Calculated properties

InN$_3$Sc$_2$ (#123), +1.5% uniaxial strain along [001] by DFT (PBEsol) => unit-cell parameter a 3.185 Å, c 13.89 Å, crystal density 5.816 g/cm3, average distance from each atom to its closest neighbor 2.242 Å, shortest N–neighbor distance in the first coordination shell 2.209 Å, maximum first-shell N–neighbour separation r$_{max}$ 2.379 Å
HfN$_4$Zr$_3$ (#221) by SevenNet-0 (machine-learned potential) => bulk modulus K 267 GPa
B2 RuGa (Pm-3m) by PW91 => V/N 13.9 Å³ per atom [observed: volume 13.64 Å³/atom (diffraction)]
Ge7C (P-43m) by DFT (r2SCAN) => minimum optical phonon frequency ω$_{min}$ at the Γ point (imaginary modes negative) 93.16 cm^-1
Cd$_2$Hg$_2$S$_3$Se (#156), +2% biaxial strain in the (10-10) plane, other dimensions held by Stillinger-Weber (force field) => minimum optical phonon frequency ω$_{min}$ at the Γ point (imaginary modes negative) 43.27 cm^-1
MgCd2HgS4 (Amm2) by PET-MAD-S 1.6 (machine-learned potential) (remark: without LO-TO splitting) => ω$_{max}$(Γ) 328 cm^-1
4H-Ag, -0.75% uniaxial strain along [1-100] by DFT (PBEsol) => computed VBM–CBM gap 0.00 eV [observed: unstrained Ag (phase not stated): band gap 0 eV (a metal, no gap)]
S$_2$Se$_2$TaW (#156), +1.5% biaxial strain in the (0001) plane by DFT (PBEsol) => computed VBM–CBM gap 0.00 eV
BiSb$_3$SeTe$_5$ (#8), -3% biaxial strain in the (001) plane, other dimensions held by r2SCAN+D3(BJ) => computed VBM–CBM gap 0.22 eV
HfTiO4 (P-421m) by SevenNet-l3i5 (machine-learned potential) => V/N 11.7 Å³ per atom
AuGaO$_4$Sr$_2$ (#123), on the lattice of Ca2AuGaO4 by DFT (PBE) => average distance from each atom to its closest neighbor 2.210 Å, mean Sr-site bond distance (CN = 8) 2.617 Å
Hf2SnO6 (P-3m1) by DFT (PBEsol) => V/N 10.8 Å³ per atom
CdO$_4$Zn$_3$ (#8), +1% uniaxial strain along [100] by RPBE => computed VBM–CBM gap 0.40 eV [observed: CdO4Zn3 (alloy, P63mc): band gap 2.46 eV (film, near-band-edge luminescence)]
Co2Pd2SiGe (P-6m2), at 4 GPa by DFT (PBE) => unit-cell parameter a 4.033 Å, c 5.403 Å, crystal density 9.411 g/cm3, average distance from each atom to its closest neighbor 2.441 Å, mean Pd-site bond distance (CN = 14) 2.693 Å
Rb2ClBr (P4/mmm), +3% biaxial strain in the (001) plane by DFT (PBE) => V/N 36.3 Å³ per atom
IIn (#63) by PBE0 => computed minimum direct band gap 2.476 eV
CaMgTe$_2$ (#156) by PET-MAD-S 1.6 (machine-learned potential) => V/N 38.8 Å³ per atom
AsGa$_2$P (#156), P3m1 order with 17% unlike pairs by GW (G0W0@PBE) => computed VBM–CBM gap 1.74 eV [observed: GaP0.5As0.5 (alloy, F-43m): band gap 2.05 eV]
germanane (GeH) (#164), on the lattice of SiH by rev-vdW-DF2 => polycrystalline shear modulus in the Voigt-Reuss-Hill approximation 19.30 GPa, Young's modulus E in the Hill approximation 47.50 GPa, elastic modulus C$_{11}$ 122.1 GPa, elastic modulus C$_{12}$ 40.79 GPa, elastic modulus C$_{13}$ 11.11 GPa, elastic modulus C$_{33}$ 16.20 GPa
Ba2ZrGeO6 (Amm2) by DFT (PBEsol) => electron effective mass m* 0.35 m_e
NiRb$_2$Te$_2$ (#71), +1% uniaxial strain along [010] by DFT (PBE) => minimum optical phonon frequency ω$_{min}$ at the Γ point (imaginary modes negative) 38.68 cm^-1
InLiO (P4/mmm) by DFT (PBEsol) => density of states within about 0.4 eV of the Fermi energy 0.163 states/eV per atom
CdI2-type FeBr2 (P-3m1), -2% uniaxial strain along [11-20] by DFT (LDA) => V/N 22.4 Å³ per atom [observed: unstrained FeBr2 (P-3m1): volume 25.63 Å³/atom (293 K, diffraction)]
ordered In0.5Ga0.25Al0.25N (Pm, #6) by DFT (r2SCAN) => unit-cell parameter a 5.482 Å, unit-cell parameter b 3.336 Å, c 5.780 Å, crystal density 6.007 g/cm3, average distance from each atom to its closest neighbor 1.964 Å, angle β between the conventional lattice vectors a and c 90.04 °